{"compound": "tr3-CaSi2", "method": "DFT-r2SCAN", "electronic DOS in a window of about ±0.2 eV centered on the Fermi energy [states/eV per atom]": 0.189, "average band velocity magnitude at E_F [10⁵ m/s]": 4.024, "Drude plasma energy ħω_p averaged over directions [eV]": 2.070, "intraband plasma frequency ω_p (E ∥ ab) [eV]": 1.821, "c-axis Drude plasma frequency [eV]": 2.495, "ρ_0λ averaged over transport directions [10⁻¹⁶ Ω m²]": 49.75}
{"compound": "C15 LaPt2", "space_group": "Fd-3m", "method": "DFT-PBEsol", "electronic DOS in a window of about ±0.2 eV centered on the Fermi energy [states/eV per atom]": 0.376, "Drude plasma energy ħω_p averaged over directions [eV]": 3.006, "ρ_0λ averaged over transport directions [10⁻¹⁶ Ω m²]": 24.90}
{"compound": "Ga3Ni2", "space_group": "P-3m1, #164", "method": "DFT-PBE", "electronic DOS in a window of about ±0.2 eV centered on the Fermi energy [states/eV per atom]": 0.294}
{"compound": "Ga-I", "system": "20 GPa", "method": "DFT-r2SCAN", "electronic DOS in a window of about ±0.2 eV centered on the Fermi energy [states/eV per atom]": 0.129, "Drude plasma energy ħω_p averaged over directions [eV]": 5.509, "ρ_0λ averaged over transport directions [10⁻¹⁶ Ω m²]": 22.00}
{"compound": "face-centered cubic Pt", "system": "-3% isotropic strain within the (001) plane", "method": "DFT-PBEsol", "electronic DOS in a window of about ±0.2 eV centered on the Fermi energy [states/eV per atom]": 1.712, "average band velocity magnitude at E_F [10⁵ m/s]": 4.347, "Drude plasma energy ħω_p averaged over directions [eV]": 9.092, "intraband plasma frequency ω_p (E ∥ ab) [eV]": 9.189, "c-axis Drude plasma frequency [eV]": 8.895, "ρ_0λ averaged over transport directions [10⁻¹⁶ Ω m²]": 3.507, "measured": "unstrained Pt (Fm-3m): plasma energy = 5.15 eV (Drude fit by eye to infrared optical constants), plasma energy = 6.6 eV (300 K, infrared Drude fit)"}
{"compound": "PdIn", "space_group": "Pm-3m", "method": "DFT (LDA)", "electronic DOS in a window of about ±0.2 eV centered on the Fermi energy [states/eV per atom]": 0.365, "average band velocity magnitude at E_F [10⁵ m/s]": 9.626, "Drude plasma energy ħω_p averaged over directions [eV]": 7.768, "ρ_0λ averaged over transport directions [10⁻¹⁶ Ω m²]": 8.704}
{"compound": "WV2Ru", "space_group": "Fm-3m, #225", "method": "DFT-r2SCAN", "electronic DOS in a window of about ±0.2 eV centered on the Fermi energy [states/eV per atom]": 0.425, "average band velocity magnitude at E_F [10⁵ m/s]": 3.168}
{"compound": "ZrS", "space_group": "P-6m2, #187", "system": "at the lattice parameters of TiS", "method": "optB88-vdW", "electronic DOS in a window of about ±0.2 eV centered on the Fermi energy [states/eV per atom]": 0.196, "average band velocity magnitude at E_F [10⁵ m/s]": 2.844}